Simulation summary

Formula	Space group	System	Theory	Remark	Result	expt.
hexagonal Al$_3$B$_3$N$_3$SbP$_2$	P$\bar{6}$2m, no. 189	-	r2SCAN	doubtful	D(E) averaged from about 0.4 eV below to about 0.4 eV above E$_F$ 0.043 states/eV per atom	-
C16 Zr2Ni	I4/mcm	-	PBE	-	D(E) averaged from about 0.4 eV below to about 0.4 eV above E$_F$ 1.169 states/eV per atom	-
Ta3NbS8	Pmm2	neutral Ta vacancy (site 1 of 3), 24-atom cell	PBE+D3(BJ)	-	D(E) averaged from about 0.4 eV below to about 0.4 eV above E$_F$ 0.590 states/eV per atom	-
ZrTiN2	P4/mmm	neutral Zr-on-Ti antisite, 32-atom cell	PBE	-	D(E) averaged from about 0.4 eV below to about 0.4 eV above E$_F$ 0.371 states/eV per atom	-
monoclinic HfTa$_2$C$_3$	C2/m, no. 12	N atom occupying a C lattice site (site 1 of 2), 1 in every 15 substituted	AM05	-	D(E) averaged from about 0.4 eV below to about 0.4 eV above E$_F$ 0.274 states/eV per atom	-
W	-	-	LDA	-	D(E) averaged from about 0.4 eV below to about 0.4 eV above E$_F$ 0.490 states/eV per atom	-
cubic AuSn$_2$	Fm$\bar{3}$m, no. 225	neutral Au monovacancy, 24-atom simulation cell	r²SCAN+rVV10	-	D(E) averaged from about 0.4 eV below to about 0.4 eV above E$_F$ 0.458 states/eV per atom	-
211 MAX phase V$_2$AlC	-	Si atom occupying an Al lattice site, 1 in every 8 substituted	PBEsol	-	D(E) averaged from about 0.4 eV below to about 0.4 eV above E$_F$ 0.547 states/eV per atom	-
hexagonal SnGe$_3$	P6$_3$mc, no. 186	-	WC	-	D(E) averaged from about 0.4 eV below to about 0.4 eV above E$_F$ 0.086 states/eV per atom	-
hcp Mg	P63/mmc	Ag substituting for Mg, 2.78% Ag	r2SCAN	-	D(E) averaged from about 0.4 eV below to about 0.4 eV above E$_F$ 0.351 states/eV per atom	-
tetragonal Ba$_2$TaSnO$_6$	P4/mmm, no. 123	-	PBE	-	D(E) averaged from about 0.4 eV below to about 0.4 eV above E$_F$ 0.099 states/eV per atom	-
orthorhombic Ag$_3$In$_4$	Amm2, no. 38	Cd atom occupying an In lattice site (11-fold site), 12.5% Cd doping	PBEsol	doubtful	D(E) averaged from about 0.4 eV below to about 0.4 eV above E$_F$ 0.317 states/eV per atom	-
Ge2SiC	Cm	neutral C vacancy (site 1 of 2), 32-atom cell	optB88-vdW	-	D(E) averaged from about 0.4 eV below to about 0.4 eV above E$_F$ 0.183 states/eV per atom	-
monoclinic Pt$_3$Pd$_2$Ni$_3$Si$_4$	Pm, no. 6	Ge atom occupying a Si lattice site (next to 2 Ni, 1 Pd and 4 Pt), 1 in every 8 substituted	r2SCAN	-	D(E) averaged from about 0.4 eV below to about 0.4 eV above E$_F$ 0.194 states/eV per atom	-
trigonal In$_2$Ga$_4$N$_3$As$_3$	P3m1, no. 156	neutral As-on-In antisite (3-fold site), 36-atom simulation cell	PBE	-	D(E) averaged from about 0.4 eV below to about 0.4 eV above E$_F$ 0.173 states/eV per atom	-
orthorhombic Ni$_4$GeSi$_3$	Pmm2, no. 25	As atom occupying a Si lattice site (next to 6 Ni and 4 Si), 16.7% As doping	r2SCAN	-	D(E) averaged from about 0.4 eV below to about 0.4 eV above E$_F$ 0.355 states/eV per atom	-
monoclinic Zr$_3$PtS$_4$Te$_4$	Pm, no. 6	neutral Zr monovacancy (site 2 of 3), 24-atom simulation cell	r²SCAN+D3(BJ)	-	D(E) averaged from about 0.4 eV below to about 0.4 eV above E$_F$ 0.260 states/eV per atom	-
fct FePt	-	at a (001) biaxial strain of +1.6%	PBE	-	D(E) averaged from about 0.4 eV below to about 0.4 eV above E$_F$ 0.785 states/eV per atom; spin polarization around the Fermi energy -49.84 %; largest on-site spin moment 3.001 μ_B	FePt (P4/mmm): ordered moment = 2.8 μB (for Fe, by neutron diffraction, on a bulk sample)
monoclinic Ni$_3$PdSi$_4$	Pm, no. 6	-	r2SCAN	-	D(E) averaged from about 0.4 eV below to about 0.4 eV above E$_F$ 0.276 states/eV per atom	-
hexagonal Pt$_2$Si	P$\bar{6}$2m, no. 189	-	BLYP	-	D(E) averaged from about 0.4 eV below to about 0.4 eV above E$_F$ 0.202 states/eV per atom	-
C14 YOs$_2$	P6$_3$/mmc, no. 194	Hf atom occupying an Y lattice site, 8.33% Hf doping	PBEsol	-	D(E) averaged from about 0.4 eV below to about 0.4 eV above E$_F$ 0.925 states/eV per atom	-
monoclinic AuMgPt$_4$	Pm, no. 6	-	LDA	doubtful	D(E) averaged from about 0.4 eV below to about 0.4 eV above E$_F$ 0.710 states/eV per atom	-
rhombohedral HfTi$_3$N$_4$	R$\bar{3}$m, no. 166	Bi atom occupying a Hf lattice site, 1 in every 4 substituted	PBEsol	-	D(E) averaged from about 0.4 eV below to about 0.4 eV above E$_F$ 0.389 states/eV per atom	-
A15 Nb$_3$Al	Pm$\bar{3}$n, no. 223	-	PBE	-	D(E) averaged from about 0.4 eV below to about 0.4 eV above E$_F$ 1.267 states/eV per atom	-